Compound; Space group; measured; Method; Remark; E_form [eV per atom]
RhSn2; Fm-3m; -; HSE06 hybrid DFT; doubtful: it includes the strain energy of another functional's geometry; -0.54
trigonal Bi2O3; P31c, trigonal; Bi2O3 (P21/c): formation enthalpy = -573.9 kJ/mol; DFT (PBEsol); -; -1.26
trigonal Ga2In2P3As; P3m1, trigonal; -; HSE06 hybrid DFT; -; -0.36
monoclinic SnSi2N4; P21/m, monoclinic; -; MACE-MPA-0 (machine-learned potential); -; -0.65
chalcopyrite InAgSe2; I-42d, tetragonal; formation enthalpy = -241.8 kJ/mol; PET-MAD-S 1.6+D3(BJ) (machine-learned potential); -; -0.50
monoclinic ordered InAs0.375Sb0.625; Cm, monoclinic; -; r2SCAN meta-GGA; -; -0.28
rhombohedral In3Sc4N7; R3, rhombohedral; -; HSE06 hybrid DFT; -; -1.05
hexagonal TiNi6Ge4; P-6m2, hexagonal; -; LAK; doubtful: it includes the strain energy of another functional's geometry; -0.23
monoclinic PtPdCs4Te4; C2/m, monoclinic; -; HSE06 hybrid DFT; -; -0.99
monoclinic ordered Pt2Ge0.2Si0.8; C2/m, monoclinic; -; BEEF-vdW; -; -0.60
tetragonal CrMn2CGe; I4/mcm, tetragonal; -; SevenNet-l3i5 (machine-learned potential); -; -0.13
triclinic Zr2HfY4O12; P-1, triclinic; -; SevenNet-l3i5+D3(BJ) (machine-learned potential); -; -3.60
monoclinic Au4Pd3Ti2; C2/m, monoclinic; -; mBEEF; doubtful: it includes the strain energy of another functional's geometry; -0.56
orthorhombic In3Ir; Cmcm, orthorhombic; -; HSE06 hybrid DFT; doubtful: it includes the strain energy of another functional's geometry; -0.26
monoclinic PtTe5; P2/m, monoclinic; -; rVV10; doubtful: it includes the strain energy of another functional's geometry; -0.12
Ti3Se4STe; Cm; -; r2SCAN+D3(BJ); -; -1.27
rhombohedral PtRu6; R-3m, rhombohedral; -; optB88-vdW; doubtful: it includes the strain energy of another functional's geometry; 0.10
orthorhombic Al4CuPdCa2; Amm2, orthorhombic; -; MACE-MPA-0 (machine-learned potential); -; -0.51
tetragonal Sn2Pb2Te3S; P4/mmm, tetragonal; -; DFT (PBEsol); -; -0.30
monoclinic SnSTe; P21/c, monoclinic; -; rev-vdW-DF2; -; -0.21
KNaTl2Cl8; I-4; -; AM05; doubtful: it includes the strain energy of another functional's geometry; -1.06
monoclinic In2Au3Pd; C2/m, monoclinic; -; PET-MAD-S 1.6 (machine-learned potential); -; -0.23
Zr6Ga2P; P-62m; -; r2SCAN meta-GGA; -; -0.79
monoclinic ZrLi2O3; -; formation enthalpy = -1762 kJ/mol, or -3.044 eV/atom (298 K, Kubaschewski's thermochemical tables); DFT-LDA; doubtful: it includes the strain energy of another functional's geometry; -3.05